Simulation summary

Crystal  Symmetry  System  expt.  Method  Remark  Result
NaBiTi2O6  C2/m, monoclinic  F_O (3-fold site), 1 in 18  -  DFT (PBE)  doubtful  highest spin magnetic moment among all atomic sites 0.113 μ_B
c-BN  -  (110) facet, 5.1 Å film  -  HSE06@PBE  -  ionization energy 7.43 eV
NaScSTe  R3m, rhombohedral  -  -  DFT (PBE)  -  lowest zone-center optical phonon frequency (negative if imaginary) 111.5 cm⁻¹
W2S3Se  P3m1, trigonal  -  -  hybrid DFT (HSE06)  -  calculated largest spacing between adjacent energy levels near the Fermi level 1.421 eV; calculated highest occupied to lowest unoccupied eigenvalue gap 1.421 eV
InGaPAs  R3m  -  -  PBE+D3(BJ)  doubtful: the gap is so narrow that the bands may be crossed or inverted  calculated bandgap energy 0.10 eV
GeAsSe  -  free-standing 2D crystal  -  DFT (PBE)  -  E_vac − E_CBM 3.89 eV
MgIn2TiN4  P-6m2, hexagonal  (11-20) facet, 7.0 Å film  -  DFT (PBE)  -  E_vac − E_CBM 3.85 eV
Ba2ZrTiO6  Fm-3m, cubic  V_Ba^{×}, 30-atom cell  undoped Ba2ZrTiO6 (alloy, Pm-3m): band gap 3.3 eV (diffuse reflectance)  hybrid DFT (HSE06)  -  calculated largest spacing between adjacent energy levels near the Fermi level 3.331 eV; calculated highest occupied to lowest unoccupied eigenvalue gap 0.000 eV; highest spin magnetic moment among all atomic sites 0.365 μ_B
Hf3Nb2C5  R-3m, rhombohedral  Sc_Hf (site 1 of 2), 11.1% Sc  -  DFT (r2SCAN)  -  near-Fermi-level density of states (DOS, window half-width ≈ 0.4 eV) 0.262 states/eV per atom
Cu2BrCl  P-4m2  -  -  DFT (PBEsol)  -  θD from elastic constants 190.3 K
CuAl2-type Ta2Ni  I4/mcm  Mn substituting for Ni, 1 in 8  -  DFT (r2SCAN)  -  ΔE_sub 1.05 eV
In2AlNP2  P3m1, trigonal  (11-20) facet, 7.7 Å film  -  RPBE  doubtful: it includes the strain energy of another functional's geometry  surface energy 0.48 J/m²
CsHfBr3  P63/mmc, hexagonal  -  -  DFT (PBEsol)  -  ΔEf -1.45 eV per atom
Ru2Cl3Br3  Amm2, orthorhombic  Br_Cl^{×} (site 1 of 2), 32-atom cell, from the pure elements  -  DFT (LDA)  doubtful: it includes the strain energy of another functional's geometry  energy of formation 0.15 eV
KLaC2O6  Cm, monoclinic  (010) facet, 7.8 Å film  -  DFT (PBEsol)  -  ⟨dNN⟩ 1.536 Å; film thickness (nucleus to nucleus) 7.462 Å; separation of the closest pair of atoms 1.241 Å
InGa3O6  R3, rhombohedral  Si_In, 1 in 4  -  DFT (PBEsol)  -  lattice parameter a 5.105 Å; c lattice constant 13.70 Å; mean distance between the dopant and its 6 nearest neighbours 1.853 Å; change in average atomic volume -1.147 %